r2SCAN gives a 2D sheet of Se1 Te1 Ti1 (remark: doubtful) an ionization potential of 5.46 eV.
HSE06@PBE predicts that cubic Li2S has a calculated band gap of 4.32 eV.
LDA predicts that MnSe [R-3m] has a volume of 18.1 Å³ per atom. Experiment gives MnSe (P63mc) a volume of 24.70 Å³/atom (diffraction).
PBE gives Ag (at 3 GPa) a density of states within about 0.2 eV of the Fermi level of 0.269 states/eV per atom and a mean Fermi velocity of 14.07 10⁵ m/s.
SevenNet-l3i5 (machine-learned potential) predicts that Au1 Fe1 V6 [Pm-3, no. 200] has a lowest optical phonon at the zone centre (negative if imaginary) of 131.2 cm⁻¹.
PBEsol predicts that Au1 Bi2 Tl1 [P4/mmm, no. 123] has a density of states within about 0.2 eV of the Fermi level of 0.520 states/eV per atom.
PBE predicts that HfZrO4 [P-4m2] (+1.6% biaxial strain in the (001) plane) has a mean electron effective mass of 0.84 electron masses.
rigid-ion Morse (force field) gives O2 Zr1 [P42/nmc, no. 137] (remark: doubtful) a volume of 11.0 Å³ per atom. Measurements on it find a volume of 11.13 Å³/atom (diffraction).
revPBE predicts that Sr2CoMnO5 [P4/mmm] has a density of states within about 0.2 eV of the Fermi level of 0.656 states/eV per atom, a spin polarisation near the Fermi level of -71.04 % and a largest spin moment on one atom of 3.174 μB.
PBEsol gives Co1 Fe1 [P-3m1, no. 164] (-1.5% biaxial strain in the (10-10) plane) (remark: doubtful) a net magnetic moment of 0.00 μB per atom. Experimentally, unstrained Co1 Fe1 (CsCl type (B2), Pm-3m) has a saturation moment per atom of 2.35 μB (atomically ordered).
optB88-vdW gives N1 Nb1 [Fm-3m, no. 225] (at 10 GPa) a density of states within about 0.2 eV of the Fermi level of 0.449 states/eV per atom and a mean Fermi velocity of 8.670 10⁵ m/s.
optB88-vdW gives B2 RuAl a volume of 13.6 Å³ per atom. Experimentally, it has a volume of 13.39 Å³/atom (diffraction).
LAK predicts that O6 Si2 Ti1 [C2, no. 5] (+2% uniaxial strain along [010]) has a calculated band gap of 4.82 eV.
PBE gives Co4 Ge2 Lu1 [P42/mnm, no. 136] a volume of 13.6 Å³ per atom.
HSE06@PBE gives ordered WS0.75Se1.25 [P3m1, no. 156] (+2% biaxial strain in the (0001) plane) a calculated band gap of 0.95 eV.
PET-OMat-S (machine-learned potential) gives Cd4 Cu1 Ga1 O6 [P2/m, no. 10] (at 4.5 GPa) a volume of 12.3 Å³ per atom.
PET-OMat-S (machine-learned potential) predicts that cubic LaAlO3 (+1.5% biaxial strain in the (110) plane) has an energy relative to the unstrained cell of 6.267 meV/atom and a mean in-plane stress, positive in tension of 5.901 GPa.
PBE predicts that rhodochrosite (MnCO3) [R-3c, no. 167] (+1% uniaxial strain along [11-20]) has a net magnetic moment of 0.00 μB per atom.
LDA predicts that Ge2 Sb1 Sc1 Te5 [P3m1, no. 156] has a calculated smallest direct gap of 0.449 eV.
r2SCAN gives F4 K1 Sc1 [I-4m2, no. 119] (remark: doubtful) a hole mass (harmonic mean over directions) of 3.845 m_e.
PBEsol predicts that Sc2InN3 [C2/m] (C2/m order with 50% unlike pairs) has an energy relative to the C2/m order with 44% unlike pairs of 5.300 meV/atom.
r2SCAN+SOC predicts that H1 La1 O1 [Fddd, no. 70] (at 3 GPa) has a volume of 16.9 Å³ per atom.
PBEsol predicts that Cu1 Na1 S1 [P4/nmm, no. 129] (+2% biaxial strain in the (001) plane) has a mean electron effective mass of 0.10 electron masses.
rev-vdW-DF2 gives Ge1 Pt2 [P63/mmc, no. 194] a density of states within about 0.2 eV of the Fermi level of 0.594 states/eV per atom.
SevenNet-0 (machine-learned potential) predicts that Au5 Cu1 Sn6 [P-3m1, no. 164] has a shear modulus (Hill average) of 9.63 GPa, a Young's modulus (Hill average) of 27.62 GPa, an elastic constant C11 of 77.83 GPa, an elastic constant C12 of 66.31 GPa, an elastic constant C13 of 61.64 GPa and an elastic constant C33 of 92.32 GPa.
PBEsol gives Ga2AlSb3 [P3m1] (remark: doubtful: the gap is so narrow that the bands may be inverted) a hole mass (harmonic mean over directions) of 0.049 m_e.
LDA predicts that N4 Nb3 Ti1 [P-6m2, no. 187] has a density of states within about 0.2 eV of the Fermi level of 0.348 states/eV per atom.
SevenNet-0+D3(BJ) (machine-learned potential) predicts that Ga1 In1 S1 Se1 [P-6m2, no. 187] (-1% uniaxial strain along [0001]) has an energy relative to the unstrained cell of 0.255 meV/atom and a uniaxial stress, positive in tension of -0.326 GPa.
rev-vdW-DF2 predicts that 1T-PtSe2 [P-3m1, no. 164] has a lowest optical phonon at the zone centre (negative if imaginary) of 162.8 cm⁻¹.
r2SCAN+rVV10 predicts that O3 V2 [R-3m, no. 166] has a density of states within about 0.2 eV of the Fermi level of 0.426 states/eV per atom.
PBEsol gives Tl3VSe4 [I-43m] (-4.5% biaxial strain in the (001) plane, other dimensions held) a mean distance to the nearest neighbour of 2.554 Å, a shortest distance from Se to its first shell of neighbours of 2.267 Å and a longest distance from Se to its first shell of neighbours of 2.267 Å.
PBE gives zinc-blende CdS [F-43m] a density of 4.605 g/cm³, a mean distance to the nearest neighbour of 2.567 Å, a lattice constant a of 5.929 Å and a mean distance from the S site to its 4 nearest neighbours of 2.567 Å. When it is measured, the density is 4.826 g/cm³ (sphalerite) and a = 5.832 Å (X-ray diffraction).